formula & space group & case & method & remark & mean atomic volume [Å³/atom] & lab value \\
\hline
As2Ga2NbTi & P4mm, #99 & - & BEEF-vdW & - & 17.3 & - \\
Br4S4TiZr & C2, #5 & - & r2SCAN+D3(BJ) & - & 25.3 & - \\
La2Rh4NiPdB2 & I4/mmm & - & r2SCAN+rVV10+SOC & - & 15.1 & - \\
STa6Te3 & Amm2, #38 & - & rVV10 & - & 22.4 & - \\
Ba2O4Pd & Cmmm, #65 & - & DFT-PBEsol & - & 19.0 & - \\
Al2Au5Zn & Cmmm, #65 & - & DFT-r2SCAN & - & 16.3 & - \\
AgAuCuSbS4 & P222 & - & PET-MAD-S 1.6 (machine-learned potential) & - & 28.4 & - \\
Li4N4SnTi & C2/m, #12 & - & DFT-r2SCAN & - & 9.4 & - \\
Cl6Cu2Ge & R-3, #148 & - & DFT (LDA) & - & 19.1 & - \\
TiTaNi2Al4 & Pmm2 & -2% uniaxial strain along [001] & DFT-HSE06 & - & 14.2 & - \\
Sb4Sc7Zr & I-42m, #121 & - & DFT-r2SCAN & - & 23.2 & - \\
HfWO5 & Amm2 & - & DFT-r2SCAN & - & 14.1 & - \\
AlB3Sb4 & R3m & - & DFT-PBEsol & - & 20.2 & - \\
AlIr2Zn & I4/mmm, #139 & - & MS-B86bl & - & 13.4 & - \\
Mg3S4Zn & I-42m, #121 & - & DFT-r2SCAN & - & 21.9 & - \\
In2Ga2N3As & P3m1 & - & DFT-PBEsol & - & 16.0 & - \\
Al4As3In3P4 & R3m, #160 & at a pressure of 1 GPa & DFT-r2SCAN & - & 23.4 & - \\
Cd4O3Se & P-43m, #215 & - & LAK & - & 19.8 & - \\
Ag3AuPd6Sn2 & Cm, #8 & - & MACE-MPA-0 (machine-learned potential) & - & 17.0 & - \\
MgLaScCd & F-43m & +2% uniaxial strain along [100] & DFT-PBEsol & - & 25.8 & - \\
Hf3S2Se2Te2 & P3m1, #156 & biaxial ε∥ = -1.5%, (0001) plane & r2SCAN+D3(BJ) & - & 25.4 & - \\
Au2Ba4OS7Sr & Cm, #8 & - & PET-MAD-S 1.6 (machine-learned potential) & - & 26.4 & - \\
alpha-F2Kr & - & - & DFT (LDA) & - & 16.2 & - \\
AlCuInLiTe4 & I-4, #82 & ε_[110] = +1%, uniaxial & PET-MAD-S 1.6 (machine-learned potential) & - & 30.0 & - \\
BrCs & P63/mmc, #194 & initially wurtzite & DFT-r2SCAN & - & 60.8 & - \\
Ca4ClSbTe2 & I4/mmm, #139 & - & PET-MAD-S 1.6 (machine-learned potential) & - & 31.4 & - \\
Be4SeTe3 & P-4m2 & - & DFT-HSE06 & - & 20.9 & - \\
PbS4Sn & P21/c, #14 & - & DFT-r2SCAN & - & 26.9 & - \\
BiSCl & P3m1 & - & PET-OMat-S+D3(BJ) (machine-learned potential) & - & 28.0 & BiSCl (Pnma): volume 25.33 Å³/atom (diffraction) \\
3C-SiC & F-43m & +4.5% biaxial strain in the (111) plane & LAK & - & 11.3 & unstrained SiC (F-43m): volume 10.35 Å³/atom (diffraction) \\
Cu8Mn & I4/mmm, #139 & - & HSEsol & not the ground state & 12.0 & - \\
BiCdCl6Cs & P312, #149 & - & r2SCAN+SOC & - & 36.4 & - \\